Simulation summary

CuP2MoSe6 [C2/c] was studied in r2SCAN+rVV10, where its atomic volume equals 22.8 Å³/atom. TlHgF3 [Pm-3m] was studied in PBEsol (remark: doubtful: two programs disagree under PBEsol), where its atomic volume equals 18.5 Å³/atom. Within vdW-DF3-opt2, V2ReS6 [Cm] is found to have an atomic volume of 16.7 Å³/atom. Sr2PdCoSi2 [P-4m2] was studied in r²SCAN, where its atomic volume equals 24.6 Å³/atom. HfZr2Se3Te2S [Cm] was studied in rev-vdW-DF2, where its atomic volume equals 26.9 Å³/atom. TaMnNi6 [P4/mmm] was studied in r²SCAN, where its atomic volume equals 11.6 Å³/atom. La2C2P4ClF [Pm] was studied in N12, where its atomic volume equals 21.2 Å³/atom. CH4N2O [P21212] (P = 0.5 GPa) was studied in r2SCAN+rVV10, where its atomic volume equals 7.7 Å³/atom. CrCo4Rh2Pd [P-4m2] was studied in PBEsol (remark: doubtful), where its atomic volume equals 11.9 Å³/atom. Cu2Ni3Sn2 [C2/m] (at 9 GPa) was studied in r²SCAN, where its atomic volume equals 14.6 Å³/atom. RhPtNiGa [F-43m] ((110) plane strained biaxially by +0.75%) was studied in PBEsol, where its atomic volume equals 13.3 Å³/atom. Within r²SCAN, Hg3Zn3S4Se2 [P3m1] (under uniaxial strain of +0.75% in the [11-20] direction) is found to have an atomic volume of 23.8 Å³/atom. bromoform (CHBr3) [P63] (P = 3 GPa) was studied in LDA, where its atomic volume equals 18.7 Å³/atom. Within PBEsol, Cu5Sn [Cmmm] is found to have an atomic volume of 13.0 Å³/atom. Within HISS, Y5O7 [C2/m] (under uniaxial strain of +4.5% in the [010] direction) is found to have an atomic volume of 13.8 Å³/atom. Within r²SCAN, Si3NbHf2N6 [P3m1] is found to have an atomic volume of 9.6 Å³/atom. Li2CdGeSe3Te [Cm] was studied in PBEsol, where its atomic volume equals 25.5 Å³/atom. KDyO2 [R-3m] was studied in r²SCAN, where its atomic volume equals 16.1 Å³/atom. Within SevenNet-l3i5 (machine-learned potential), Sr4PbS5 [I4/mmm] is found to have an atomic volume of 27.8 Å³/atom. TaWCo3Cu [R3m] was studied in r2SCAN+rVV10, where its atomic volume equals 12.7 Å³/atom. Within r²SCAN, Sc6WO12 [R-3] is found to have an atomic volume of 11.4 Å³/atom. Experimentally, it has a volume of 11.66 Å³/atom (diffraction). Ni5Al [Pmmn] was studied in PBEsol, where its atomic volume equals 10.7 Å³/atom. BiSb3Te6 [C2/m] (C2/m order with 47% unlike pairs) was studied in PBEsol, where its atomic volume equals 31.0 Å³/atom. Within r²SCAN, CdSiO3 (cadmium metasilicate) [R-3] is found to have an atomic volume of 10.4 Å³/atom. Measurements on CdSiO3 (P21/c) find a volume of 12.62 Å³/atom (293 K, diffraction). Within HSE06+D3, HfBr2Cl [Amm2] is found to have an atomic volume of 31.1 Å³/atom. Within LDA, Cd4SnTe5 [R-3m] is found to have an atomic volume of 27.3 Å³/atom. K3NiO2 [P42/mnm] was studied in PBEsol, where its atomic volume equals 20.8 Å³/atom. In experiments on K3NiO2 (P41212), the volume is 21.34 Å³/atom (diffraction). MnPd2Co [I4/mmm] was studied in SevenNet-l3i5 (machine-learned potential), where its atomic volume equals 14.1 Å³/atom. Within PBEsol, Ca2LiGa3Al4 [P-4m2] is found to have an atomic volume of 19.6 Å³/atom. Within PET-MAD-S 1.6 (machine-learned potential), Y6N5F [C2/m] ((001) plane strained biaxially by -2%) is found to have an atomic volume of 14.3 Å³/atom. Within rVV10, Sc2SeTe2 [R-3m] (+1.6% biaxial strain in the (0001) plane) is found to have an atomic volume of 28.7 Å³/atom. Pt2NiAuAl6 [P3m1] was studied in r²SCAN, where its atomic volume equals 15.7 Å³/atom.